{"formula": "cubic TiRuCu4", "sg": "F-43m, No. 216", "xc": "DFT (LDA)", "density of electronic states g(E) within roughly 0.2 eV on either side of the Fermi level [states/eV per atom]": 1.017}
{"formula": "hexagonal Ta2VC", "sg": "P63/mmc, No. 194", "xc": "DFT-PBEsol", "atomic volume [Å3/atom]": 14}
{"formula": "monoclinic NaHClBr", "sg": "Cm, No. 8", "case": "-0.75% (100) biaxial strain", "xc": "DFT (r2SCAN)", "remark": "doubtful: two programs disagree under PBEsol", "shortest Cl nearest-neighbour distance [Å]": 1.429, "maximum first-shell bond length around chlorine [Å]": 1.429}
{"formula": "rhombohedral CdPb3Se3Te", "sg": "R3m, No. 160", "xc": "DFT (LDA)", "enthalpy of formation [eV/atom]": -0.4}
{"formula": "tetragonal AuInGa2", "sg": "P4/mmm, No. 123", "xc": "PET-OMat-S (machine-learned potential)", "Hill-averaged shear modulus G_H [GPa]": 5.13, "Hill-averaged Young's modulus [GPa]": 14.82, "C11 [GPa]": 51.07, "C12 [GPa]": 47.43, "C13 [GPa]": 31.60, "C33 [GPa]": 73.10}
{"formula": "monoclinic Li2ThSnSe4", "sg": "P2/m, No. 10", "case": "-3% (001) biaxial strain", "xc": "DFT-PBEsol", "E_strained − E_unstrained [meV atom⁻¹]": 10.38, "mean in-plane stress (negative in compression) [GPa]": -2.404}
{"formula": "monoclinic Mg2Cd4TeSSe4", "sg": "C2/m, No. 12", "xc": "SevenNet-l3i5 (machine-learned potential)", "remark": "without LO-TO splitting", "ω_max(Γ) [cm^-1]": 232}
{"formula": "monoclinic Cu2CdSiSSe3", "sg": "Cm, No. 8", "case": "uniaxially strained by +1.6% along [100], zero transverse strain", "xc": "DFT (r2SCAN)", "calculated E_g (direct) [eV]": 0.809}
{"formula": "Mg3VO4", "sg": "P2/c", "xc": "DFT (r2SCAN)", "remark": "doubtful", "reciprocal of the direction-averaged inverse hole effective mass [m_0]": 3.895}
{"formula": "monoclinic K2ScSbTe2S2", "sg": "P2/m, No. 10", "xc": "DFT (r2SCAN)", "atomic volume [Å3/atom]": 30}
{"formula": "trigonal TaZr3Ti2N6", "sg": "P-3m1, No. 164", "xc": "PET-OMat-S (machine-learned potential)", "compression modulus [GPa]": 260}
{"formula": "orthorhombic Al4N3Sb", "sg": "Pmm2, No. 25", "xc": "hybrid DFT (HSE06)", "remark": "without LO-TO splitting", "ω_max(Γ) [cm^-1]": 693}
{"formula": "HfTa2Nb3N6", "sg": "P-6m2", "xc": "HISS", "density of electronic states g(E) within roughly 0.4 eV on either side of the Fermi level [states/eV per atom]": 0.126}
{"formula": "rhombohedral B7N6P", "sg": "R3m, No. 160", "xc": "GFN1-xTB (tight binding)", "atomic volume [Å3/atom]": 7}
{"formula": "tetragonal AlTaO4", "sg": "I41md, No. 109", "xc": "DFT (r2SCAN)", "maximum phonon frequency at Γ (simulation cell) [cm^-1]": 891.1}
{"formula": "rock-salt InP", "sg": "Fm-3m, No. 225", "case": "-1% (110) biaxial strain", "xc": "DFT-PBEsol", "remark": "without LO-TO splitting", "ω_max(Γ) [cm^-1]": 195, "measured": "unstrained InP (zinc blende, F-43m): highest zone-centre phonon 305 cm⁻¹ (single crystal, 300 K, Raman scattering)"}